Simulation summary

Within HSE06, MnCo₂Ge (manganese cobalt germanide) (Fm3̄m) (+1% (111) biaxial strain) is found to have a magnetic moment per atom of 1.5 μB/atom. Experimentally, unstrained MnCo2Ge (Fm-3m) has a saturation moment per atom of 1.232 μB.

Within r²SCAN, the Zr-W compound Zr₃W₂ (I4/mmm) (uniaxially strained by +0.8% along [001]) is found to have a V/N of 20 Å³/atom.

Nb2MoWPt2Al10 (Fmm2) (at 5 GPa) was studied in PET-OMAD-S (machine-learned potential), where its V/N equals 15 Å³/atom.

Within MS-PBEl, the Mn-Ni-Ga compound MnNi₅Ga₂ (I4/mmm) (remark: not the ground state) is found to have a magnetic moment per atom of 0.7 μB/atom.

Within AM05, Y2RuZnC (P4/mmm) (remark: doubtful: it includes the strain energy of another functional's geometry) is found to have an E_f of -0.4 eV/atom.

Within BEEF-vdW, the V-Cu compound V₇Cu (Im3̄m) is found to have a Poisson's ratio (Hill) of 0.371, a longitudinal wave speed cL in a polycrystal of 6.120 km s⁻¹, a polycrystalline shear wave velocity of 2.771 km s⁻¹ and a Debye temperature from elastic constants of 393.0 K.

Li₁₀Zn₄O₉ (lithium zinc oxide) (P4₂/nmc) (+1.5% biaxial strain parallel to (001), zero out-of-plane strain) was studied in r²SCAN, where its calculated bandgap energy equals 2.9 eV.

LiZrCoPb (P42/mmc) was studied in PBEsol, where its calculated bandgap energy equals 0.0 eV.